congolite (Fe3B7O13Cl): theory against experiment

Volume: calculated: r2SCAN+U 9.45 Å³/atom | measured: 9.41 Å³/atom (diffraction)
Lattice constant a: calculated: r²SCAN 8.624 Å | measured: 8.612 Å (congolite)